r2SCAN gives a (110)-oriented AgKCsSb surface (Ama2) (10.2 Å film) a specific surface energy of 0.4 J/m².
r2SCAN gives a S-on-P substitution (S(P)) in AgCsPSe3 (P21/c) (1 in 4) a total spin moment per cell of 1 μB and a max. atomic spin moment ms of 0.451 μB.
HSE12s gives the (100) surface of SrMgGaGe2 (I-4m2) (8.6 Å film) a calculated bandgap energy of 0.0 eV.
HISS predicts that the (100) surface of Pb2Sn2S3Te (P-1) (13.8 Å film) (remark: doubtful: the cells may differ in a second way, such as a distortion that only some of them made, so their differences needn't come from the stated change) has a calculated bandgap energy of 1.4 eV.
optB86b-vdW gives a P-on-As substitution (P(As)) in Ga5In2As2Sb5 (Imm2) (1 in 4) (remark: doubtful: it includes the strain energy of another functional's geometry) a substitutional energy of 0.0 eV.
HSE12s predicts that VNb3Se8 (Imm2) has a magnetization M of 0.3 μ_B/atom.
HISS predicts that a (11-20)-oriented film of ScRbS2 (about 10 Å thick, with Cs for the outermost Rb) has a calculated direct gap Eg,dir of 3.209 eV.
PET-OMat-S (machine-learned potential) predicts that InAg4Au (P3m1) has a bulk modulus B0 of 79 GPa.
PET-OMat-S (machine-learned potential) gives a neutral Co vacancy (next to 6 Co) in TiTa3Co7Cu (P3m1) (36-atom cell, from the pure elements) an energy of formation of 2.0 eV.
Experiment gives Ga2Te5 (I4/m) a smallest direct gap of 1.36 eV (film, optical absorption corrected for scattering). HSE06+D3 predicts that a freestanding sheet of Ga2Te5 (Cmc21) (1 layer) has a calculated bandgap energy of 1.6 eV.
PBEsol gives the (100) surface of CeOBiS2 (P4/nmm) (8.1 Å film) a magnetization M of 0.1 μ_B/atom.
r2SCAN+rVV10 predicts that a Fe-on-Ru substitution (Fe(Ru)) (site 1 of 2) in Ru3LaBa4O12 (C2/m) (1 in 6) (remark: doubtful: it includes the strain energy of another functional's geometry) has a substitutional energy of -1.2 eV.
r2SCAN+rVV10 gives Al3Ag5 (R3m) (remark: doubtful) a DOS within ~0.4 eV of EF of 0.261 states/eV per atom.
LDA predicts that a (0001)-oriented GaAg2Ca4 surface (R-3m) (8.3 Å film) has a DOS within ~0.2 eV of EF of 0.717 states/eV per atom.
HISS predicts that Zn substituting for In in a sheet of InGaTe2 (1 in 9) (remark: doubtful) has an ionization potential of 5.8 eV.
rev-vdW-DF2 gives a (010)-oriented PtPd2Ge2 surface (Cmc21) (20.4 Å film) a DOS within ~0.2 eV of EF of 0.304 states/eV per atom.
Measurements on MgGeN2 (Pna21) find a band gap of 4.28 eV (film, optical transmittance). HSE06 gives a Sc-on-Ge substitution (Sc(Ge)) in wurtzite-derived MgGeN2 (1 in 8) a calculated largest energy gap near the Fermi level of 3.457 eV, a calculated gap between the highest occupied and lowest unoccupied levels of 0.373 eV, a total spin moment per cell of 1 μB and a max. atomic spin moment ms of 0.387 μB.
LDA gives Cu3Co3W2 (R32) a DOS within ~0.4 eV of EF of 0.645 states/eV per atom.
LDA+U predicts that a Sc-on-Pb substitution (Sc(Pb)) in β-PbO2 (1 in 8) has a calculated gap between the highest occupied and lowest unoccupied levels of 0.000 eV.
TM gives a (100)-oriented PtSrAs surface (I41md) (12.8 Å film) a workfunction of 3.3 eV.
PET-OMat-S (machine-learned potential) predicts that W substituting for As in TaAs (I41md) (1 in 18) has a substitutional energy of 4.1 eV.
r2SCAN predicts that a Te-on-I substitution (Te(I)) in NaICl2 (R-3m) (1 in 7) has a lattice constant a of 4.303 Å, a c lattice constant of 23.49 Å, a ⟨d⟩ from the doped site to its 2 NNs of 2.613 Å and a change in average atomic volume of -1.030 %.
r2SCAN predicts that a (10-10)-oriented Ga2Ni2ScLa surface (P-3m1) (11.0 Å film) has a DOS within ~0.2 eV of EF of 0.812 states/eV per atom.
PBEsol+SOC predicts that a Ca-on-K substitution (Ca(K)) in UK2F6 (P-62m) (16.7% Ca) (remark: doubtful: the moment doesn't fit the electron count, so bands are partly filled on this k-mesh) has a total spin moment per cell of 5.774 μB, a max. atomic spin moment ms of 1.876 μB and a magnitude of the largest atomic orbital magnetic moment of 3.556 μB.
LDA gives a freestanding sheet of ScPS4 (P-1) (2 layers) a calculated direct gap Eg,dir of 1.849 eV.
r2SCAN+SOC predicts that a (11-20)-oriented Zn2CdSTe2 surface (P3m1) (4.2 Å film) has an ionization potential of 5.8 eV.
PBEsol gives a (100)-oriented Sn2Pb3SeTe4 surface (I4/mmm) (4.5 Å film) an ionization potential of 4.6 eV.
r2SCAN gives Nb4TaSi3 (C2/c) a lattice constant a of 11.24 Å, a cell length b of 10.02 Å and a c lattice constant of 5.092 Å.
HSE06 gives a S-on-N substitution (S(N)) (next to 2 Al and 2 Ga) in AlGa2YN4 (Pmm2) (6.25% S) a calculated largest energy gap near the Fermi level of 2.585 eV and a calculated gap between the highest occupied and lowest unoccupied levels of 0.000 eV.
LAK predicts that SnPd2Sc2 (P4/mbm) (remark: doubtful: it includes the strain energy of another functional's geometry) has a formation enthalpy of -0.8 eV/atom.
optB88-vdW gives the (10-10) surface of Y4PdAg2Ga (R-3m) (7.2 Å film) a workfunction of 3.4 eV.
rev-vdW-DF2 gives HfTi3Se8 (P-3m1) a volume per atom of 22 A^3/atom.